Calculated properties

## C4H9N7 (space group P21/m), under 4 GPa
rVV10 results
cell volume per atom: 8 A^3/atom
observed: C4H9N7 (P21/m) at ambient pressure: volume 9.42 Å³/atom (273 K, diffraction)

## intermetallic Ni2CuSn (space group Fm-3m), (111)-plane biaxial strain: -2%
hybrid DFT (HSE06) results
cell volume per atom: 13 A^3/atom
observed: unstrained Ni2CuSn (Fm-3m): volume 13.05 Å³/atom (diffraction)